Simulation summary

formula & space group & method & V/N [Å³ per atom] & experiment \\
\hline
B2 CoGa & - & WC & 11.7 & volume = 11.98 Å³/atom (diffraction) \\
NbMo$_{3}$N$_{4}$ & No. 10 & WC & 10.1 & - \\